First-principles data

Mn3CoPd2As3 (space group Amm2)
functional: r²SCAN
bulk modulus: 102 GPa

Pb3S2Br2 (space group R-3m)
functional: r2SCAN+rVV10
density: 6.74 g/cm³
energy above competing phases: 26 meV/atom
cohesive energy: 3.44 eV/atom

Cu3BeI5 (space group P1)
functional: r2SCAN+rVV10
density: 5.49 g/cm³
energy above competing phases: 26 meV/atom
cohesive energy: 2.94 eV/atom

NiFe2Se3 (space group Pmmn)
functional: PBEsol
magnetic moment: 0.00 μB per atom

CuCrO4 (space group I-4), element: Li
functional: r²SCAN
mean binding energy of Li in the voids: 3.49 eV per atom
mean voltage on filling with Li: 3.49 V
swelling on filling with Li: 15.6 %
energy above rivals once filled with Li: 67 meV per atom
mean voltage of filling it with Li: 3.49 V

CoGa3O6 (space group P-1)
functional: r2SCAN+U
largest atomic moment: 2.84 μB
magnetisation: 0.00 T
lead of parallel spins over the best other order: -19 meV per magnetic atom

CaGa2As2 (space group R-3m)
functional: HSEsol
formation energy: -0.75 eV per atom

BeScAlS4 (space group Pnma)
functional: r2SCANh
volume: 18.1 Å³ per atom

FeB2O3F2 (space group C2)
functional: r2SCAN+U
formation energy: -2.54 eV per atom

NaCaCrF6 (space group P-31c)
functional: PBEsol
density: 3.18 g/cm³

Na2InAlS4 (space group I-4)
functional: r2SCAN+rVV10
density: 2.75 g/cm³
cohesive energy: 3.85 eV/atom

ScIr3B2 (space group P6/mmm), no spin
functional: r²SCAN
density: 13.85 g/cm³
cohesive energy: 6.98 eV/atom
states at Fermi level: 0.26 per eV per atom

SbClF8 (space group P-1)
functional: r2SCAN+rVV10
volume: 14.0 Å³ per atom
experiment: volume = 15.63 Å³/atom (diffraction)

Ga2GeO5 (space group Cc)
functional: r2SCAN+U+rVV10
density: 6.26 g/cm³
experiment: Ga2GeO5 (Pnnm): density = 4.98 g/cm³

fresnoite-type Ba2VSi2O8
functional: r2SCAN+U
formation energy: -3.17 eV per atom

Si2O3(OH)2·3H2O (space group P1)
functional: r2SCAN+rVV10
calculated band gap: 6.00 eV

WRhB (space group Pnma)
functional: PBE
formation energy: -0.27 eV per atom

BiHgF5 (space group P3m1)
functional: r²SCAN
density: 8.26 g/cm³
energy above competing phases: 103 meV/atom
cohesive energy: 3.10 eV/atom

CsGaMo2O8 (space group P-3)
functional: r²SCAN
formation energy: -2.18 eV per atom

ZrVFe4Sn2 (space group P4/mmm)
functional: LDA
volume: 13.4 Å³ per atom

Li2HfO3 (space group C2/c)
functional: HSE06
calculated least direct gap: 6.13 eV
calculated band gap with spin-orbit coupling: 6.04 eV
density: 6.65 g/cm³
energy above competing phases: 5 meV/atom
experiment: Li2HfO3 (Cc): density = 6.54 g/cm³ (directly measured, not X-ray density)

Hf2W2C3N (space group P63/mmc)
functional: PBE
volume: 11.2 Å³ per atom

RbNaIn2Te4 (space group P4/mcc)
functional: r2SCAN+rVV10
density: 5.30 g/cm³
energy above competing phases: 3 meV/atom
cohesive energy: 2.97 eV/atom

beta-PtI2, no spin
functional: r2SCAN+rVV10
bulk modulus: 18 GPa